DFT results

[PBE+D3(BJ)] Hf₃Se₅Te (R3): lattice parameter a = 6.490 Å, lattice constant c = 18.63 Å, density ρ = 7.755 g cm⁻³, average nearest-neighbor distance ⟨dNN⟩ = 2.688 Å, average spacing between adjacent layers = 6.210 Å
[GGA-PBEsol] intermetallic RuIr₂NiAl₄ (R3̄m), Fe atom occupying an Al lattice site (next to 4 Ir, 1 Ni and 3 Ru), 25% Fe substitution: lattice parameter a = 4.177 Å, lattice constant c = 20.46 Å, average distance from the dopant site to its 8 nearest neighbors = 2.562 Å, change in cell volume per atom = -0.521 %
[r²SCAN] ordered Ga₀.₁₂₅Al₀.₈₇₅As₀.₅Sb₀.₅ (Cm), Sn atom occupying a Sb lattice site (site 4 of 4), 25% Sn substitution: lattice parameter a = 27.82 Å, b = 4.135 Å, lattice constant c = 7.284 Å, average distance from the dopant site to its 4 nearest neighbors = 2.669 Å, change in cell volume per atom = 0.116 %
[GGA-PBEsol] PtNiSi₂ (platinum nickel silicide) (P4mm): lattice parameter a = 3.266 Å, lattice constant c = 4.848 Å, density ρ = 9.954 g cm⁻³, average nearest-neighbor distance ⟨dNN⟩ = 2.351 Å, separation of the closest pair of atoms = 2.304 Å
[GGA-PBEsol] InGa (Pm-3m), Al substituting for Ga, 1 in 16: lattice parameter a = 3.529 Å, average distance from the dopant site to its 8 nearest neighbors = 3.041 Å, change in cell volume per atom = -0.140 %
[GGA-PBE] Sb₂Se₂Te, Bi atom occupying a Te lattice site in a sheet, on 1 of 7 sublattice sites: lattice parameter a = 4.154 Å, thickness between the outermost atoms = 7.230 Å, average distance from the dopant site to its 6 nearest neighbors = 3.153 Å, areal strain based on area per atom = 0.104 %
[GGA-PBEsol] Ba2NdNbO6 (C2/m): lattice parameter a = 10.36 Å, b = 5.985 Å, lattice constant c = 6.052 Å, lattice angle β of the conventional cell = 125.3 degrees [observed: b = 6.045 Å (X-ray powder diffraction, on the paper's own axes)]
[GGA-PBE] GeSi₂O₆ (C2): lattice parameter a = 8.803 Å, b = 4.999 Å, lattice constant c = 5.572 Å, lattice angle β of the conventional cell = 90.66 degrees